We ran DFT (PBEsol) on CdZnSeTe in R3m and found that its volume is 28 Å³/atom. When ScGa2AlN4 (scandium gallium aluminum nitride) in P3m1 (P = 8 GPa) is calculated with PET-OMAD-S (machine-learned potential), the volume is 11 Å³/atom. In the lab, Cu2ZnSnSe4 (I-42m) shows a volume of 22.93 Å³/atom (diffraction). We ran PET-OMat-S (machine-learned potential) on CZTSe (Cu2ZnSnSe4) in Aem2 and found that its volume is 24 Å³/atom. When W2Al in P42/mnm (+0.5% biaxial strain in the (110) plane) is calculated with DFT (PBE), the volume is 16 Å³/atom. We ran DFT-LDA on RuNiAl2 intermetallic in P4/mmm and found that its volume is 12 Å³/atom. When Cd2SeTe in C222 (P-4m2 order) is calculated with PBE+D3, the volume is 32 Å³/atom. When Ti4MoC5 (titanium molybdenum carbide) in R-3m is calculated with DFT (PBE), the volume is 10 Å³/atom. We ran rVV10 on TaPtTe4 in P2/m and found that its volume is 29 Å³/atom. When InGaCl2Br2 in C2/m is calculated with DFT-LDA, the volume is 25 Å³/atom. When Fe3NiB4 (iron nickel boride) in Cm (under uniaxial strain of +1% in the [100] direction) is calculated with DFT (PBE), the volume is 8 Å³/atom. In experiments on Au (Fm-3m), the volume is 16.96 Å³/atom (diffraction). We ran revPBE on Au in Fm-3m and found that its volume is 19 Å³/atom. When TaPt2Te6 (tantalum platinum telluride) in C2/m (P = 4.5 GPa) is calculated with r2SCAN+D3(BJ), the volume is 25 Å³/atom. We ran PET-OMat-S (machine-learned potential) on PtPdNiSi6 (platinum palladium nickel silicide) in Imm2 and found that its volume is 15 Å³/atom. When MgPbZnS3 (magnesium lead zinc sulfide) in Imm2 (P = 2 GPa) is calculated with DFT (PBE), the volume is 20 Å³/atom. When unstrained TiO2 (P42/mnm) is measured, the volume is 10.41 Å³/atom (diffraction). We ran Buckingham (force field) on rutile titania (under uniaxial strain of -1% in the [001] direction) and found that its volume is 10 Å³/atom. When In3GaPAs3 in R3m is calculated with BLYP, the volume is 29 Å³/atom. When Mg3Co5O8 (magnesium cobalt oxide) in P3m1 is calculated with rigid-ion Morse (force field) (remark: not the ground state), the volume is 12 Å³/atom. When bismuth selenobromide (BiSeBr) in Pnma is calculated with PET-OMAD-S (machine-learned potential) (remark: doubtful: it relaxed to a cell whose proportions differ from the given one's by over 8%), the volume is 30 Å³/atom. We ran DFT (PBEsol) on WMoRu2Co4 intermetallic in Amm2 and found that its volume is 12 Å³/atom. When In2GaP3 (indium gallium phosphide) in Imm2 is calculated with DFT-LDA, the volume is 23 Å³/atom. We ran PET-OMat-S (machine-learned potential) on NaLiS2 (sodium lithium sulfide) in P3m1 (biaxially strained by +1.5% in the (0001) plane) and found that its volume is 20 Å³/atom. We ran SCAN on AgIn in P3m1 (+0.8% uniaxial strain along [0001]) and found that its volume is 21 Å³/atom. We ran GFN1-xTB (tight binding) on SnGe9 in R3m and found that its volume is 25 Å³/atom. When HfTi3O8 (hafnium titanium oxide) in C2/m (under uniaxial strain of +1.6% in the [001] direction) is calculated with PET-OMat-S (machine-learned potential), the volume is 11 Å³/atom.